First-principles data

Within DFT-HSE06, ordered CdS₀.₅Se₀.₂₅Te₀.₂₅ (R3m) (+1.5% axial strain in the [11̄00] direction) is found to have a calculated band gap of 0.7 eV. Within PET-OMAD-S (machine-learned potential), In4N3Sb (Pmm2) is found to have a volume of 19 Å³/atom. BaPtZn (P6₃/mmc) (+1% axial strain in the [112̄0] direction) was studied in DFT-PBEsol, where its volume equals 25 Å³/atom. Within DFT-PBEsol, KInTe₂ (I4̄m2) is found to have a formation energy of -0.6 eV/atom. Within r2SCAN+SOC, ZrNb₂Al₂ (P4/mbm) is found to have a volume of 18 Å³/atom. ordered Mg₀.₂₅Zn₀.₂₅Cd₀.₅Te (Pm) was studied in LDA+U, where its longitudinal speed of sound in a polycrystal equals 3.482 km/s, its transverse speed of sound in a polycrystal equals 1.694 km/s and its elastic Debye temperature equals 179.9 K. Within DFT-HSE06, Ba₂Bi₂O₂TeS₂ (C2/m) is found to have a calculated band gap of 2.1 eV. MgScPtAu (F4̄3m) was studied in DFT-r2SCAN, where its lowest optical phonon at the zone centre (negative if imaginary) equals 66.69 cm⁻¹, its electron-phonon coupling constant λ equals 0.480 and its electrons' mean free path at 300 K equals 7.454 nm. hcp Ni (P6₃/mmc) was studied in DFT (LDA), where its volume equals 10 Å³/atom. When Ni (Fm-3m) is measured, the volume is 10.94 Å³/atom (293 K, diffraction). Rb3ZnF6 (P-1) was studied in DFT-PBEsol, where its formation energy equals -2.4 eV/atom. CsH₂N (Cm) was studied in PET-OMat-S (machine-learned potential), where its volume equals 20 Å³/atom. Within DFT-PBEsol, VRh (Cmcm) is found to have an elastic Debye temperature of 462.6 K. Li₃Cl₂At (Imm2) was studied in MN15-L, where its mean electron effective mass equals 0.42 m_e. Within DFT-r2SCAN, ordered Al₀.₅In₁.₅SbBi (Fmm2) is found to have a volume of 35 Å³/atom. Within SevenNet-0 (machine-learned potential), Li2Mg (Cmcm) is found to have a lowest optical phonon at the zone centre (negative if imaginary) of 37.34 cm⁻¹. Sb3AsN4O4 (P1) was studied in DFT-PBEsol, where its bulk modulus equals 24 GPa. WVSi2 (P4mm) was studied in DFT-PBEsol, where its elastic constant C13 equals 161.1 GPa, its elastic constant C33 equals 423.9 GPa, its elastic constant C44 equals 147.8 GPa, its Drude plasma energy (mean over directions) equals 3.790 eV, its Drude plasma energy (in the basal plane) equals 4.394 eV and its Drude plasma energy (along c) equals 2.115 eV. Ti₂Rh (I4/mmm) was studied in DFT-HSE06, where its mean Fermi velocity equals 5.465 10⁵ m/s. Zn₂Hg₄Se₅Te (P3m1) ((101̄0) in-plane biaxial strain of +3%) was studied in DFT-PBEsol (remark: without LO-TO splitting), where its highest zone-center phonon frequency equals 204 cm-1. BaCdPb (P6₃/mmc) was studied in DFT-PBEsol, where its elastic constant C33 equals 23.11 GPa, its elastic constant C44 equals 25.16 GPa, its Poisson's ratio (Hill average) equals 0.220, its longitudinal speed of sound in a polycrystal equals 2.721 km/s, its transverse speed of sound in a polycrystal equals 1.630 km/s and its elastic Debye temperature equals 166.6 K. Sr2Ca2Ru4SiGe3 (I4mm) was studied in DFT-r2SCAN, where its volume equals 22 Å³/atom. Within DFT-r2SCAN, In2Al4P3As3 (P3m1) (+1% biaxial strain in the (0001) plane) is found to have a volume of 24 Å³/atom. Within r2SCAN+rVV10, SnSH₂ (Cm) (remark: doubtful: it relaxed to a cell whose proportions differ from the given one's by over 8%) is found to have a volume of 22 Å³/atom. KLi₂F₃ (Immm) ((010) in-plane biaxial strain of -1.6%) was studied in DFT-HSE06, where its longest distance from K to its first shell of neighbours equals 3.418 Å and its strain normal to the (010) plane equals 1.579 %. Within DFT-r2SCAN, Rb4AlGa3Si2Ge2 (Imm2) is found to have a hole mass (harmonic mean over directions) of 0.083 m_e, a highest zone-centre vibration of the computed cell of 436.0 cm⁻¹ and an energy of mixing from Rb2Ga2SiGe and Rb2Al2SiGe in the P-6m2 structure of 3.397 meV/atom. Dy₂CuAu (Fm3̄m) was studied in PBEsol+U, where its density of states within about 0.2 eV of the Fermi level equals 4.188 states/eV per atom, its mean Fermi velocity equals 0.798 10⁵ m/s, its spin polarisation near the Fermi level equals -87.77 % and its largest spin moment on one atom equals 4.772 μB. ZrCl4 (I-42m) was studied in r2SCAN+D3(BJ) (remark: without LO-TO splitting), where its highest zone-center phonon frequency equals 406 cm-1. Within PET-MAD-S 1.6+D3(BJ) (machine-learned potential), SbInF6 (R-3) is found to have a volume of 15 Å³/atom. CuSiSbS (R3m) was studied in DFT-PBEsol, where its volume equals 21 Å³/atom. Within PET-OMat-S (machine-learned potential), V₃Mn (P4/mmm) is found to have a shear modulus (Hill average) of 62.89 GPa, a Young's modulus (Hill average) of 170.8 GPa, an elastic constant C11 of 325.5 GPa, an elastic constant C12 of 142.8 GPa, an elastic constant C13 of 141.4 GPa and an elastic constant C33 of 303.6 GPa. YScGaN₃ (P3m1) (+0.5% axial strain in the [11̄00] direction) was studied in ωB97X, where its calculated smallest direct gap equals 7.632 eV. hexagonal Gd₂O₃ (under +1.12% shear between [11̄00] and [0001]) was studied in DFT-r2SCAN, where its net magnetic moment equals 2.8 μB/atom.